Simulation summary

HSE run on Sc₂Ge₂Se₅ [P3̄m1, No. 164] finished: theoretical smallest direct gap = 1.196 eV
HSE06@PBE run on BiAl3O6 [Cm] finished: theoretical smallest direct gap = 2.686 eV
optB88-vdW run on ordered Sc₀.₅In₀.₅N [C2/m, No. 12], +0.75% shear strain between [001] and [010] finished: theoretical smallest direct gap = 1.501 eV
r²SCAN run on PbZrBa₂O₆ [P4/mmm, No. 123], +1% uniaxial strain along [001] finished: theoretical smallest direct gap = 1.166 eV
GW (G₀W₀@PBE) run on CdMgSSe [P3m1, No. 156] finished: theoretical smallest direct gap = 2.987 eV
WC run on wurtzite indium monophosphide finished: theoretical smallest direct gap = 0.588 eV [experiment: InP (P63mc): band gap = 1.42 eV (nanostructure, 300 K, photoluminescence)]
HSE06@PBE run on 3R-MoSSe, -2% biaxial strain in the (0001) plane finished: theoretical smallest direct gap = 2.449 eV
HSE06@PBE run on Al₆PAs₅ [Pm, No. 6], -4.5% biaxial strain in the (001) plane, other dimensions held finished: theoretical smallest direct gap = 1.684 eV
HSE06+D3(BJ) run on Ag₂H₂OSe [Pm, No. 6], +4.5% shear strain between [010] and [100] (remark: doubtful: the step to a band edge, which was taken from another method's bands, may not hold here) finished: theoretical smallest direct gap = 0.716 eV
HSE06@PBE run on Cd2SeS [P63mc] finished: theoretical smallest direct gap = 1.583 eV
GGA-PBEsol run on SnPbCs₂Br₆ [Fm3̄m, No. 225], +1.6% uniaxial strain along [001], other dimensions held finished: theoretical smallest direct gap = 0.755 eV
HSE06@PBE run on KO3Br [R3m] finished: theoretical smallest direct gap = 5.253 eV
HSE06@PBE run on cubic hafnium dioxide [Fm3̄m, No. 225] finished: theoretical smallest direct gap = 5.527 eV [experiment: HfO2 (monoclinic, P21/c): smallest direct gap = 5.61 eV (powder, 300 K, diffuse reflectance)]
GGA-PBEsol run on rhombohedral BiFeO3 [R3c], +3% biaxial strain in the (0001) plane, other dimensions held finished: theoretical smallest direct gap = 1.036 eV
r²SCAN run on yttrium monoaluminate [R3̄c, No. 167] finished: theoretical smallest direct gap = 5.730 eV
HSE run on ordered Hg₀.₅Zn₀.₅S [P6₃mc, No. 186] finished: theoretical smallest direct gap = 1.202 eV